{"formula": "WMoO5", "sg": "#38", "case": "(100) in-plane biaxial strain of -1.5%, no out-of-plane cell relaxation", "xc": "PBE", "DOS near EF (about ±0.2 eV) [states/eV per atom]": 0.332, "ΔE vs. the undeformed cell [meV per atom]": 11.79, "average in-plane stress (tensile positive) [GPa]": -9.282}
{"formula": "CrAsS4", "case": "2D form, in-plane strain: +2.25%, biaxial", "xc": "HSEsol", "remark": "not the ground state", "ionization energy [eV]": 6.95}
{"formula": "Sr2HfTiO6", "sg": "#99", "xc": "r2SCAN", "remark": "doubtful", "CBM effective mass [m0]": 0.74}
{"formula": "In2AlSb3", "sg": "Cc", "xc": "PBEsol", "mean distance between the antimony site and the 4 closest atoms [Å]": 2.771}
{"formula": "CoNi2Al2", "sg": "Imm2", "xc": "r2SCAN", "DOS near EF (about ±0.2 eV) [states/eV per atom]": 0.878}
{"formula": "TaWTi6C8", "sg": "#10", "case": "uniaxial strain ∥ [010]: -1.5%", "xc": "PBEsol", "computed electronic band gap [eV]": 0.00}
{"formula": "Fe5CuSe6", "sg": "#148", "xc": "PBE", "volume [A^3/atom]": 16.0}
{"formula": "K6ZnTe4", "sg": "P63mc", "xc": "HSE06@PBE", "computed electronic band gap [eV]": 2.29}
{"formula": "CoAgAl", "sg": "#156", "case": "ε_biax = +2.4% in the (0001) plane", "xc": "PBE", "volume [A^3/atom]": 15.0}
{"formula": "NbMoReWS8", "sg": "#25", "case": "ε_biax = -1% in the (010) plane", "xc": "PBE+D3(BJ)", "DOS near EF (about ±0.4 eV) [states/eV per atom]": 0.362, "ΔE vs. the undeformed cell [meV per atom]": 2.742, "average in-plane stress (tensile positive) [GPa]": -2.354}
{"formula": "RuV3O8", "sg": "#65", "xc": "PBE", "remark": "doubtful", "longest O–neighbour distance in the first coordination sphere [Å]": 2.008}
{"formula": "indium antimonide", "case": "ε_biax = -2% in the (111) plane", "xc": "PBE", "volume [A^3/atom]": 35.5, "observed": "unstrained InSb (F-43m): volume 34.12 Å³/atom (diffraction)"}